Calculated properties

When AgAlCo (I4mm) (-0.8% uniaxial strain along [001]) is calculated with PBE, the cell volume per atom is 14 Å³/atom.
When Ti2CrN3 (P-3m1) is calculated with PBE, the cell volume per atom is 9 Å³/atom.
We ran SevenNet-l3i5 (machine-learned potential) on Ge$_{2}$MoSi$_{2}$W (Cm) and found that its cell volume per atom is 15 Å³/atom.
When Al$_{2}$B$_{3}$In$_{3}$N$_{8}$ (Pmm2) is calculated with PBE+D3(BJ), the cell volume per atom is 13 Å³/atom.
We ran r2SCAN on Hf$_{2}$O$_{8}$VZr (Cmmm) (-2.4% biaxial strain in the (001) plane) and found that its cell volume per atom is 12 Å³/atom.
When MnO3Ti (R-3) is measured, the volume is 10.89 Å³/atom (diffraction). We ran PBEsol on pyrophanite (MnO$_{3}$Ti) (remark: not the ground state) and found that its cell volume per atom is 11 Å³/atom.
We ran CHGNet 0.3.0 (machine-learned potential) on half-Heusler IrMnSb and found that its cell volume per atom is 19 Å³/atom.
When BaSnO2S (P4/mmm) (at 8 GPa) is calculated with PBEsol, the cell volume per atom is 17 Å³/atom.
When W (Im-3m) is measured, the volume is 15.85 Å³/atom (298 K, diffraction). We ran revTPSS on bcc W and found that its cell volume per atom is 16 Å³/atom.
When GePb$_{4}$SeTe$_{4}$ (R3m) (+1.6% biaxial strain in the (0001) plane) is calculated with PBEsol, the cell volume per atom is 31 Å³/atom.
When CoTl3 (P42/mnm) is calculated with PBEsol, the cell volume per atom is 22 Å³/atom.
We ran PBEsol on AlAs$_{5}$In$_{4}$ (Cm) (+3% uniaxial strain along [010]) and found that its cell volume per atom is 27 Å³/atom.
We ran PBEsol on C$_{6}$MoNb$_{3}$Ta$_{2}$ (P3m1) (-3% biaxial strain in the (11-20) plane) and found that its cell volume per atom is 10 Å³/atom.
We ran r2SCAN on Ba$_{2}$O$_{6}$PbZr (Fm$\bar{3}$m) and found that its cell volume per atom is 15 Å³/atom.
We ran RPBE on Al$_{2}$Cu$_{3}$ (C2/m) and found that its cell volume per atom is 13 Å³/atom.
In experiments on MgO (Fm-3m), the volume is 9.35 Å³/atom (300 K, diffraction). When MgO (Pm$\bar{3}$n) is calculated with LDA, the cell volume per atom is 14 Å³/atom.